Computed values

Crystal; Symmetry; lab value; Theory; Cell volume per atom [Å³/atom]
Cs2MoCl6; I4/mmm; Cs2MoCl6 (Fm-3m): volume = 29.58 Å³/atom (293 K, diffraction); r2SCAN+U+rVV10; 29.5